Computed values

When V4FeW3 (space group Im-3m) is calculated with PBEsol, the compression modulus is 261 GPa.
When PbC2O4 (space group C2/c) is calculated with rVV10, the frequency of the lowest Γ-point optical mode (negative values denote imaginary frequencies) is 63.23 cm-1.
When ZnO (space group P42/mnm) (+2.4% uniaxial strain along [001]) is calculated with GW (G0W0@PBEsol), the calculated bandgap is 2.24 eV. As measured, unstrained ZnO (phase not stated) has a band gap of 3.4 eV (bulk, experimental value).
We ran PBEsol on Mg2Zn4SeTe5 (space group P3m1) and found that its stiffness matrix element C13 is 28.74 GPa, its stiffness matrix element C33 is 86.06 GPa, its stiffness matrix element C44 is 13.37 GPa, its Poisson's ratio from the Hill-averaged bulk and shear moduli is 0.328, its polycrystalline longitudinal elastic wave velocity v_l is 3.739 km s⁻¹ and its polycrystalline shear wave velocity is 1.891 km s⁻¹.
When Ga2SiS (space group I-42d) is calculated with MACE-MPA-0 (machine-learned potential), the cell volume per atom is 21.9 Å³/atom.
We ran optB88-vdW on chalcopyrite CuGaS2 and found that its calculated bandgap is 0.84 eV. As measured, CuGaS2 (I-42d) has a band gap of 2.38 eV (chalcopyrite, 298 K).
When Mg2Si (space group Fm-3m) (+3% biaxial strain in the (110) plane, other dimensions held) is calculated with PET-OMAD-S (machine-learned potential) (remark: without LO-TO splitting), the top zone-centre optical mode is 263 cm-1. When unstrained Mg2Si (Fm-3m) is measured, the highest zone-centre phonon is 266.9 cm⁻¹ (300 K, infrared-active TO mode).
We ran optPBE-vdW on Sc2RuSn (space group P4/mmm) and found that its calculated bandgap is 0.00 eV.